Calculated properties

r²SCAN+D3(BJ) gives 1T-TiS2 (ε_[11-20] = -1%, uniaxial) (remark: without LO-TO splitting) a highest Γ-point phonon frequency of 384 cm⁻¹. RPA@r²SCAN predicts that C1 Mo1 N1 Ta1 (space group R3m) has a ΔHf of -0.5 eV per atom. GGA-PBEsol predicts that Li4SrSb2 (space group R-3m) has a calculated Eg (direct) of 1.468 eV. GGA-PBEsol predicts that VTa4HfC6 (space group P-3m1) has an average volume per atom of 11 Å³/atom. PBEsol+D3(BJ) gives In1 Sb1 Sn1 (space group F-43m) an average volume per atom of 30 Å³/atom. LDA (VWN) predicts that In7 Sn3 (space group C2/m) has an electronic density of states near the Fermi level (within about 0.2 eV) of 0.485 states/eV per atom. GGA-PBEsol gives Ag1 Se3 Sr1 Y1 (space group Cmcm) an average volume per atom of 25 Å³/atom. r2SCAN meta-GGA gives Lu1 O4 Sb1 (space group P21/c) a lowest optical-branch frequency at the BZ center (negative for an imaginary mode) of 73.83 cm⁻¹, a ⟨ε∞⟩ of 4.008 and a n∞ (orientational average) of 2.002. r2SCAN meta-GGA predicts that Be1 Cd1 Se2 (space group I-42d) has a cell length a of 5.731 Å, a lattice constant c of 10.80 Å, a density of 5.229 g cm⁻³, a mean nearest-neighbour (NN) spacing of 2.352 Å and an average nearest-neighbor distance around Cd (CN = 4) of 2.647 Å. HSE06 hybrid DFT predicts that Ag4 Co1 (space group I4/m) has an electronic density of states near the Fermi level (within about 0.2 eV) of 0.230 states/eV per atom, a spin polarization around the Fermi energy of -10.55 % and a largest on-site spin moment of 2.444 Bohr magnetons. GGA-PBEsol gives Ag1 In1 Y6 Zn4 (space group I4/mmm) (remark: without LO-TO splitting) a highest Γ-point phonon frequency of 175 cm⁻¹. r²SCAN+rVV10 gives Al1 Cu1 Ni2 (space group Pmmm) a ΔHf of -0.3 eV per atom. Experimentally, Al1 Cu1 Ni2 (alloy, Pm-3m) has a formation enthalpy of -155.6 kJ/mol (high-temperature direct reaction calorimetry).